Simulation summary

* MgHgZn2Se4 in Cm, Ga substituting for Hg, 1 in 4: EV93 computed width of the largest electronic gap close to E_F 1.136 eV, computed HOMO-LUMO energy gap ΔE_HL 0.000 eV
* Zn8S3Se4Te in P3m1, trigonal, In incorporated on the Zn sublattice (In_Zn) (site 2 of 8), 1 in 24: DFT-HSE06 computed width of the largest electronic gap close to E_F 0.706 eV, computed HOMO-LUMO energy gap ΔE_HL 0.000 eV
* ordered Ga0.625Al0.375Sb in Amm2, orthorhombic: rMS-RPBEl computed width of the largest electronic gap close to E_F 0.669 eV, computed HOMO-LUMO energy gap ΔE_HL 0.669 eV
* scheelite-type BaWO4 in I41/a, tetragonal, Ge incorporated on the W sublattice (Ge_W), 25% Ge: B3LYP computed width of the largest electronic gap close to E_F 4.114 eV, computed HOMO-LUMO energy gap ΔE_HL 2.048 eV, total spin magnetic moment of the cell 2 μB, maximum site-projected spin moment 0.592 μB
* Cd5S2Se2Te in P1, triclinic, neutral interstitial Cu (Cu_i), 30-atom cell: DFT-PBEsol computed width of the largest electronic gap close to E_F 0.219 eV, computed HOMO-LUMO energy gap ΔE_HL 0.000 eV
* Ca2CoWO6 in P21/c, neutral O vacancy (site 1 of 3), 40-atom cell: DFT-PBEsol computed width of the largest electronic gap close to E_F 0.543 eV, computed HOMO-LUMO energy gap ΔE_HL 0.000 eV
* hydrophilite (CaCl2), Na incorporated on the Ca sublattice (Na_Ca), 1 in 8: DFT-PBEsol computed width of the largest electronic gap close to E_F 5.384 eV, computed HOMO-LUMO energy gap ΔE_HL 0.000 eV [lab value: undoped CaCl2 (Pnnm): band gap = 10.5 eV (single crystal, XPS and quantum yield)]
* Sr2AlNbO6 in Fm-3m, cubic, Y incorporated on the Sr sublattice (Y_Sr), 1 in 8: DFT-HSE06 computed width of the largest electronic gap close to E_F 4.662 eV, computed HOMO-LUMO energy gap ΔE_HL 0.000 eV
* NaCoNi2O6 in C2/m, monoclinic: DFT-HSE06 computed width of the largest electronic gap close to E_F 2.952 eV, computed HOMO-LUMO energy gap ΔE_HL 2.952 eV
* ordered GaTe0.5S0.5 in Cm, monoclinic: rVV10 computed width of the largest electronic gap close to E_F 0.792 eV, computed HOMO-LUMO energy gap ΔE_HL 0.792 eV
* CdHg2S2Se in C2, monoclinic, neutral native Cd interstitial (Cd_i), 24-atom cell: DD-r2SCANH computed width of the largest electronic gap close to E_F 0.691 eV, computed HOMO-LUMO energy gap ΔE_HL 0.691 eV
* rhombohedral BaTiO3 in R3m, rhombohedral, Ge incorporated on the O sublattice (Ge_O), 1 in 21: DFT-HSE06 computed width of the largest electronic gap close to E_F 1.744 eV, computed HOMO-LUMO energy gap ΔE_HL 1.744 eV, total spin magnetic moment of the cell 2 μB, maximum site-projected spin moment 0.677 μB [lab value: undoped BaTiO3 (tetragonal, P4mm): band gap = 3.3 eV]
* CdZn7S6Te2 in P3m1, trigonal, I incorporated on the Te sublattice (I_Te) (site 1 of 2), 16.7% I: OFR2 (remark: doubtful) computed width of the largest electronic gap close to E_F 0.256 eV
* Na5Co2S4Br in I4mm: DFT-HSE06 computed width of the largest electronic gap close to E_F 3.560 eV, computed HOMO-LUMO energy gap ΔE_HL 3.560 eV, maximum site-projected spin moment 2.412 μB
* InTaO4 in C2/m: DFT-r2SCAN computed width of the largest electronic gap close to E_F 4.126 eV, computed HOMO-LUMO energy gap ΔE_HL 4.126 eV
* ZrTi2SnS8 in P2/m, monoclinic, Sb incorporated on the Sn sublattice (Sb_Sn), 1 in 4: HSE06+D3(BJ) computed width of the largest electronic gap close to E_F 0.204 eV, computed HOMO-LUMO energy gap ΔE_HL 0.000 eV
* KAuC2 in P4/mmm, Ag substituting for Au, 1 in 8: vdW-DF computed width of the largest electronic gap close to E_F 2.162 eV, computed HOMO-LUMO energy gap ΔE_HL 2.162 eV
* Sr2CuO2At in R-3m, Co substituting for Cu, 1 in 4: RS-DDH computed width of the largest electronic gap close to E_F 3.764 eV, computed HOMO-LUMO energy gap ΔE_HL 3.764 eV, total spin magnetic moment of the cell 2 μB, maximum site-projected spin moment 1.980 μB
* NaNbO3 (phase Q): DFT-r2SCAN computed width of the largest electronic gap close to E_F 2.868 eV, computed HOMO-LUMO energy gap ΔE_HL 2.868 eV [lab value: optical gap = 3.52 eV (at an unstated temperature, from a diffuse-reflectance Tauc plot, on a powder)]
* NiSnO3 in R3c, Cu substituting for Ni, 1 in 8: mBEEF computed width of the largest electronic gap close to E_F 0.870 eV, computed HOMO-LUMO energy gap ΔE_HL 0.000 eV
* anatase TiO2, As incorporated on the O sublattice (As_O), 1 in 20: GW (G₀W₀@r2SCAN) computed width of the largest electronic gap close to E_F 1.687 eV, computed HOMO-LUMO energy gap ΔE_HL 1.687 eV [lab value: undoped TiO2 (anatase, I41/amd): band gap = 3.2 eV (bulk)]
* ZrSe2 in P4/nmm, tetragonal: DFT-HSE06 computed width of the largest electronic gap close to E_F 0.835 eV, computed HOMO-LUMO energy gap ΔE_HL 0.835 eV [lab value: ZrSe2 (1T, P-3m1): band gap = 1.1 eV]
* ZrTiPt2Si2 in R3m, rhombohedral, neutral missing Pt atom (v_Pt) (next to 4 Si, 3 Ti and 1 Zr), 24-atom cell: DFT-HSE06 computed width of the largest electronic gap close to E_F 1.006 eV, computed HOMO-LUMO energy gap ΔE_HL 1.006 eV
* ordered In0.75Ga0.25Se in R3m, rhombohedral: DD-r2SCANH computed width of the largest electronic gap close to E_F 1.393 eV, computed HOMO-LUMO energy gap ΔE_HL 1.393 eV